First-principles data

Fe4Co5Pt (Cmmm), +0.5% uniaxial strain along [001] by DFT (PBEsol) -> cell volume per atom 11.5 Å^3/atom
MoWSe₂Te₂ (P3m1) by r2SCAN+D3(BJ) -> cell volume per atom 22.9 Å^3/atom
SC16 GaAs, 6 GPa by PET-OMAD-S (machine-learned potential) -> cell volume per atom 19.2 Å^3/atom [observed: GaAs (F-43m) at ambient pressure: volume 22.59 Å³/atom (diffraction)]
Ga₆PAs₅ (P3m1), (101̄0)-plane biaxial strain: +2.4% by DFT (PBEsol) -> cell volume per atom 23.0 Å^3/atom
Al₂Mo₃Ti₃C₄ (P3m1), 7.5 GPa by DFT (PBEsol) -> cell volume per atom 11.7 Å^3/atom
SnTi₂CdO₆ (R3) by PET-OMat-S (machine-learned potential) -> cell volume per atom 13.0 Å^3/atom
Ge₂SbGaS₅ (P3m1) by DFT (LDA) -> cell volume per atom 19.4 Å^3/atom
Cu by DFT (PBE) -> cell volume per atom 11.8 Å^3/atom [observed: volume 11.60 Å³/atom (diffraction)]
B2 HgMn, (111)-plane biaxial strain: -3% by DFT (PBE) -> cell volume per atom 17.4 Å^3/atom [observed: unstrained HgMn (Pm-3m): volume 18.21 Å³/atom (diffraction)]
GaIn₃Se₂S₂ (P3m1), (0001)-plane biaxial strain: +3% by PBE+D3(BJ) -> cell volume per atom 27.5 Å^3/atom
Ga5P3Sb2 (R3m) by DFT (PBEsol) -> cell volume per atom 23.4 Å^3/atom
3C-SiC by PET-OMat-S+D3(BJ) (machine-learned potential) -> cell volume per atom 10.3 Å^3/atom [observed: volume 10.35 Å³/atom (diffraction)]
ZrHfBa₂O₆ (Fm3̄m) by PET-OMAD-S+D3(BJ) (machine-learned potential) -> cell volume per atom 14.2 Å^3/atom
Sn₂CGe (Pm) by PW91 -> cell volume per atom 20.5 Å^3/atom
Al₂AgNi (R3̄m) by WC -> cell volume per atom 14.2 Å^3/atom
ZrHfO₄ (Pc), +2% [010] uniaxial strain by AM05 -> cell volume per atom 11.2 Å^3/atom
RuTiSr₂O₆ (P4/mmm), (001)-plane biaxial strain: +3% by optB88-vdW -> cell volume per atom 12.7 Å^3/atom
InGaAlAs3 (P3m1) by DFT (PBE) -> cell volume per atom 25.7 Å^3/atom
CrI3 (R-3) by rVV10 -> cell volume per atom 34.2 Å^3/atom
Mg₂CaSb₂ (P3̄m1) by DFT (PBEsol) -> cell volume per atom 27.8 Å^3/atom [observed: volume 28.51 Å³/atom (diffraction)]
SnGe₇ (Amm2) by optB88-vdW -> cell volume per atom 26.0 Å^3/atom
YLuSe2F2 (R-3m) by r2SCAN+D3(BJ) -> cell volume per atom 20.3 Å^3/atom
NiFe₄ (Fmmm), (001)-plane biaxial strain: -1% by MACE-MPA-0 (machine-learned potential) -> cell volume per atom 11.7 Å^3/atom
GaN, (0001)-plane biaxial strain: -1% by PET-MAD-S 1.6 (machine-learned potential) -> cell volume per atom 11.2 Å^3/atom [observed: unstrained GaN (P63mc): volume 11.52 Å³/atom (diffraction)]
TiTaNb5Ru7 (Amm2) by PET-OMat-S (machine-learned potential) -> cell volume per atom 15.9 Å^3/atom
IrRu₃O₈ (Cmmm), (010)-plane biaxial strain: +1% by DFT (PBE) -> cell volume per atom 10.9 Å^3/atom
HfWO5 (I4mm) by DFT (PBE) -> cell volume per atom 19.6 Å^3/atom
B₈N₇P (Cm), -0.8% [100] uniaxial strain by GFN1-xTB (tight binding) -> cell volume per atom 6.6 Å^3/atom
α-Ti (P6₃/mmc), +2.25% [0001] uniaxial strain by DFT (PBEsol) -> cell volume per atom 16.9 Å^3/atom [observed: unstrained Ti (P63/mmc): volume 17.66 Å³/atom (diffraction)]
Pt3NiGeSi3 (Pm), at 4 GPa by DFT (PBE) -> cell volume per atom 14.7 Å^3/atom
VTiSiGe (Pmm2), (001)-plane biaxial strain: +1.2% by DFT (PBE) -> cell volume per atom 15.0 Å^3/atom
Ge4Si (C2/m), +0.8% biaxial strain in the (100) plane by PET-OMat-S (machine-learned potential) -> cell volume per atom 23.4 Å^3/atom